Calculated properties

YIn7 (Fm-3m) by r2SCAN meta-GGA -> formation energy -0.22 eV/atom
MoCoB<sub>2</sub> (Pnma), (102) surface plane, non-spin-polarized by DFT (PBEsol) -> surface energy γ 3.24 J/m^2
wurtzite-derived Zn<sub>2</sub>PN<sub>3</sub> by Boltzmann equation in r2SCAN -> fractional contribution of intermode tunnelling to κ<sub>ph</sub> at room temperature from the phonon Boltzmann equation in r2SCAN 0.64 %, max-to-min anisotropy ratio of the phonon thermal conductivity at room temperature from r²SCAN BTE calculations 1.25, minimum over directions of the lattice thermal conductivity κ<sub>l</sub> at room temperature from r2SCAN Boltzmann transport 26.88 W/(m·K), r2SCAN Boltzmann-equation mean phonon linewidth relative to frequency at room temperature 1.06 %, r²SCAN-calculated mean κ<sub>ph</sub> at room temperature 30.07 W/(m·K)
Mg6Ge2Si (Immm) by r2SCAN meta-GGA -> crystallographic density D<sub>x</sub> 2.75 g cm⁻³, E<sub>hull</sub> (compound itself excluded from the hull) 0 meV atom⁻¹, E<sub>coh</sub> per atom 2.82 eV/atom
cadmium cyanamide (CdCN<sub>2</sub>) (R-3m) by HSE06 hybrid DFT -> theoretical smallest direct band-gap energy E<sub>g</sub>,dir 3.68 eV, crystallographic density D<sub>x</sub> 4.75 g cm⁻³, E<sub>hull</sub> (compound itself excluded from the hull) 99 meV atom⁻¹
AgSn2Te3 (Immm) by r2SCAN meta-GGA -> formation energy -0.20 eV/atom
melilite-type Na<sub>2</sub>LiBe<sub>2</sub>F<sub>7</sub> by BSE on r2SCAN -> linear dichroism in F K-edge XAS 0.55 Mb, E<sub>CBM</sub> − E<sub>peak</sub> for the first F K-edge XANES peak (BSE) 1.2 eV
ScPdGa (Pnma), (101) surface plane by r2SCAN meta-GGA -> surface energy γ 1.31 J/m^2
CrTi<sub>2</sub>O<sub>5</sub> (P-1) by r2SCAN+U (remark: without scattering by spins) -> BTE-calculated LTC along the a axis at 600 K using r2SCAN+U 7.01 W/(m·K), lattice thermal conductivity along the b axis at 600 K (BTE, r2SCAN+U) 6.58 W/(m·K), phonon thermal conductivity in the c direction at 600 K from the BTE with r2SCAN+U force constants 6.76 W/(m·K), r2SCAN+U Boltzmann-transport lattice thermal conductivity κ<sub>l</sub> along the highest-κ direction at 600 K 7.34 W/(m·K), average lattice thermal conductivity of the isotopically pure crystal at 600 K (BTE, r2SCAN+U) 6.72 W/(m·K)
Al4In4Mn4Y (I4/mmm) by r2SCAN meta-GGA -> net magnetic moment μ 1.02 μB per atom
Al2SnO4 (Ama2) by HSEsol -> formation energy -2.59 eV/atom
Ba5Nb4O15 (P-3m1) by r2SCANh -> volume 14.3 Å3/atom; vs expt.: volume 14.28 Å³/atom (298 K, diffraction)
Tl2Mn3Te6 (C2/m) by r2SCAN meta-GGA -> crystallographic density D<sub>x</sub> 6.66 g cm⁻³, E<sub>hull</sub> (compound itself excluded from the hull) 19 meV atom⁻¹, E<sub>coh</sub> per atom 2.91 eV/atom, density of states at the Fermi energy 0.42 per eV per atom
silver tetrachloroaurate (AgAuCl<sub>4</sub>) (C2/c) by optB86b-vdW -> formation energy -0.52 eV/atom
La<sub>2</sub>MgMnO<sub>6</sub> (R-3), gap: HSE06, wavelength: 193, thickness: 500 by r2SCAN+U with independent particles and HSE06's gap -> abs. coeff. (193 nm) 45.10 per μm, maximum theoretical power conversion efficiency (PCE) of a solar absorber layer 500 nm thick 0.0 %, IPA optical dielectric constant 4.79, Abbe value 25.0
CaSn<sub>2</sub>O<sub>5</sub> (Pbam) by r2SCAN meta-GGA -> ion-clamped dielectric constant (r²SCAN) 3.73
Th5Sc3 (P4/mmm) by r2SCAN meta-GGA -> formation energy 0.05 eV/atom
NaSbS2 (C2/m) by r2SCAN+rVV10 (remark: without LO-TO splitting) -> top zone-centre optical mode 312 cm⁻¹
molybdenum sesquisulfide (Mo<sub>2</sub>S<sub>3</sub>) (P2<sub>1</sub>/m) by r2SCAN meta-GGA -> shear elastic modulus 65 GPa, elastic modulus (E) 162 GPa
Cu3TaTeS3 (R3m) by HSE06 hybrid DFT -> theoretical band gap 2.39 eV
AgHgSI (P2<sub>1</sub>2<sub>1</sub>2<sub>1</sub>) by r2SCAN's bands fitted to HSE06's (with spin-orbit coupling) -> electronic band gap used (HSE06 hybrid functional, spin-orbit effects included) 2.42 eV
YPd<sub>5</sub>Al<sub>2</sub> (I4/mmm) by r2SCAN meta-GGA -> root mean square Fermi velocity 6.61 10⁵ m/s, ω<sub>p</sub>,a 4.47 eV, plasma energy along the b direction 4.47 eV, plasma frequency ω<sub>p</sub> along c 3.18 eV
Mo<sub>2</sub>Si (Fddd) by r2SCAN meta-GGA -> intrinsic London penetration depth from r²SCAN, with any correction for spin-orbit coupling 71 nm, coherence length ξ of the defect-free superconductor from r2SCAN, with any correction for spin-orbit interaction 652 nm, electron–phonon coupling constant times mean square phonon energy (r2SCAN, including any spin–orbit correction) 253 meV², α²F-weighted log-average phonon energy from r2SCAN, including any correction for SOC 21.6 meV
ZnGaON (Pmc21) by HSE06 with spin-orbit coupling where it matters, at 300 K -> electron density-of-states effective mass (HSE06) 0.21 m_e